Simulation summary

Fe2Pt2PdNi3 in P4mm, Li substituting for Ni (LiNi) (next to 4 Fe, 6 Ni and 2 Pd), site fraction 1/12; r2SCAN+rVV10; DOS near EF (about ±0.4 eV): 0.628 states/eV per atom; near-EF spin polarization: -50.62 %; net spin magnetisation per cell: 38.72 Bohr magnetons; maximum local spin moment: 3.450 Bohr magnetons
HfZrSe2Te2 in Pm; DFT (LDA); DOS near EF (about ±0.4 eV): 0.229 states/eV per atom
(100) SrMg2Ag4 surface in I4/mmm, 14.3 Å thick layer; r2SCAN+SOC (remark: doubtful: it includes the strain energy of another functional's geometry); surface energy σ: 1.0 J/m²
BaCuGa2 in Cmcm, (001) surface, 14.2 Å film; r2SCAN+D3(BJ)-ATM; surface energy σ: 1.0 J/m²
Fr2Ni3S4 in Fmmm, (110) surface, 5.1 Å film; DFT (r2SCAN); surface energy σ: 0.6 J/m²
Sr2FeNiO6 in Fm-3m, Cu substituting for Fe (CuFe), site fraction 1/4; WC (remark: doubtful: it includes the strain energy of another functional's geometry); substitutional energy: 3.8 eV
ScTaC2 in Pmmn, B substituting for C (next to 2 Sc and 4 Ta), 6.25% B; DFT (r2SCAN); DOS near EF (about ±0.4 eV): 0.176 states/eV per atom
Rb2IrO2F4 in C2/m, N substituting for O (NO), site fraction 1/8; DFT (r2SCAN) (remark: doubtful); substitutional energy: 2.8 eV
HfGaF5 in C2/c, Ta substituting for Hf (TaHf), site fraction 1/4; PBEsol+U; net spin magnetisation per cell: 1 Bohr magnetons; maximum local spin moment: 0.699 Bohr magnetons
HfPtCuIn in F-43m; hybrid DFT (HSE06); DOS near EF (about ±0.2 eV): 0.230 states/eV per atom; Fermi-surface average of vF: 5.319 10⁵ m/s
(100) Ba2Ca2SbBiS surface in I4mm, 10.4 Å thick layer; mBEEF (remark: doubtful: it includes the strain energy of another functional's geometry); surface energy σ: 0.5 J/m²
LaTa2N4 in Cmcm, neutral missing N atom (VN) (next to 2 Ta), 42-site supercell, all Δμ = 0 relative to the elemental phases; optPBE-vdW (remark: doubtful: it includes the strain energy of another functional's geometry); E_form: 3.1 eV
Rh7Ni in Fm-3m, neutral missing Ni atom (VNi), supercell of 32 atoms, under nickel-rich conditions; AM05 (remark: doubtful: it includes the strain energy of another functional's geometry); E_form: 2.0 eV
(11-20) Sr2SbBr surface in R-3m, 7.1 Å thick layer; HSE12 (remark: doubtful: it includes the strain energy of another functional's geometry); surface energy σ: 0.6 J/m²
(11-20) CoNi3 surface in R-3m, 7.3 Å thick layer; EAM (force field); surface energy σ: 2.1 J/m²
(110) CoPd2Al3 surface in P4/mmm, 4.1 Å thick layer; hybrid DFT (HSE06); calculated band-gap energy: 0.0 eV
LiCrSe2, (11-20)-oriented film, ≈7-Å-thick layer, film plane {110} in the underlying cubic frame; WC; maximum local spin moment: 3.099 Bohr magnetons
Cd2Zn3O5 in R-3m, Mg substituting for Zn (MgZn) (site 1 of 2), site fraction 1/12; DFT-PBEsol; DOS near EF (about ±0.4 eV): 0.158 states/eV per atom
(100) Ca2Mg5Y surface in I4/mmm, 13.3 Å thick layer; PET-OMAD-S (machine-learned potential); surface energy σ: 0.6 J/m²
(10-10) BaTlSb surface in P63mc, 4.2 Å thick layer; hybrid DFT (HSE06); VBM depth below vacuum: 3.8 eV
(010) CdSnAsSb surface in Cc, 17.9 Å thick layer; PET-MAD-S 1.6+D3(BJ) (machine-learned potential); surface energy σ: 0.6 J/m²
Zr2VSi2 in P4/mbm; MACE-MPA-0 (machine-learned potential); ΔHf: -0.8 eV atom⁻¹
In4AlP2Sb3 in Cm, (010) surface, 4.4 Å film; DFT-PBEsol; VBM depth below vacuum: 5.1 eV
Ca2ScPt4Si3 in C222, neutral missing Si atom (VSi) (8-fold site), 30-atom supercell; r2SCAN-L; DOS near EF (about ±0.4 eV): 0.565 states/eV per atom
La2Ir3CuAl4 in C222, neutral Cu antisite on the La site (CuLa), 30-atom supercell; DFT-PBEsol; DOS near EF (about ±0.4 eV): 0.594 states/eV per atom
CsCrSe2 in R-3m, neutral missing Cs atom (VCs), 52-site supercell, all Δμ = 0 relative to the elemental phases; r2SCAN+rVV10 (remark: doubtful: it includes the strain energy of another functional's geometry); E_form: 2.2 eV
Zn3PbSe4 in Pm-3m; MACE-MPA-0 (machine-learned potential); ΔHf: -0.3 eV atom⁻¹
WMo3C4 in Pmn21, (100) surface, 4.3 Å film; DFT-PBEsol; DOS near EF (about ±0.2 eV): 0.693 states/eV per atom
(11-20) CdZnSe2 surface in R3m, 6.2 Å thick layer; hybrid DFT (HSE06); calculated band-gap energy: 2.6 eV [measured: bulk CdZnSe2 (alloy, F-43m): band gap = 2.1 eV (experimental value quoted from Adachi's 2009 compilation)]
Au4In in I4/m, (100) surface, 9.9 Å film; DFT-PBEsol; DOS near EF (about ±0.2 eV): 0.286 states/eV per atom
Sn4S3Se2Te3 in P3m1, neutral missing Sn atom (VSn) (site 2 of 4), 36-atom supercell; HSE12; DOS near EF (about ±0.4 eV): 0.081 states/eV per atom
Sc2IrO6 in P42/mnm; vdW-DF-cx; DOS near EF (about ±0.4 eV): 0.592 states/eV per atom